crystal & symmetry & system & expt. & functional & remark & result \\
\hline
GaN & F-43m & on the lattice of FeN & - & PBEsol & - & nearest-neighbor distance averaged over all atoms 1.813 Å; mean Ga-site bond distance (CN = 4) 1.813 Å \\
Se3Cl2 & P21/c & - & - & PBE+D3(BJ) & doubtful & hole eff. mass (directional harmonic avg.) 1.881 m_e \\
Zr$_{3}$Ag & #221 & - & Zr3Ag (P4/mmm): volume = 20.78 Å³/atom (diffraction) & PBE & - & volume 21.4 Å³ per atom \\
Pd$_{2}$AlSi$_{2}$ & #164 & - & - & MACE-MPA-0 (machine-learned potential) & - & volume 15.6 Å³ per atom \\
GeSe (germanium selenide) & - & sheet, under an in-plane biaxial strain of -1% & - & HSE06 & doubtful & EA 3.07 eV \\
HfVB$_{2}$ & #31 & - & - & PET-OMAD-S (machine-learned potential) & without LO-TO splitting & highest phonon wavenumber at q = 0 (without LO–TO splitting) 703 cm-1 \\
LaYLu$_{2}$O$_{6}$ & #6 & - & - & PBEsol & - & effective mass of electrons 0.55 m_e \\
Sb4Se3Te3 & - & sheet, +3% biaxial strain in its plane & - & HSE06@PBE & doubtful & EA 4.45 eV \\
VN (vanadium nitride) & #194 & - & - & PBE & - & DOS within ~0.2 eV of E$_{F}$ 0.397 states/eV per atom; Fermi velocity averaged over the Fermi surface 2.663 10⁵ m/s; relative energy E$_{rel}$ vs. the WC-type polymorph 104.1 meV atom⁻¹ \\
calcite-type gallium borate & #167 & - & - & GW (G0W0@PBE) & - & calculated bandgap energy 6.07 eV \\
Hf$_{2}$Ti$_{6}$CN$_{3}$ & #12 & uniaxial strain ∥ [100]: -4.5% & - & r2SCAN & - & a-axis lattice constant 9.682 Å; lattice parameter b 6.254 Å; c-axis lattice parameter 5.187 Å; density ρ 7.388 g/cm3; nearest-neighbor distance averaged over all atoms 2.103 Å; shortest Ti–neighbor distance in the first coordination shell 2.082 Å \\
YGaSb$_{2}$ & #20 & - & - & r2SCAN & doubtful & DOS within ~0.2 eV of E$_{F}$ 0.172 states/eV per atom \\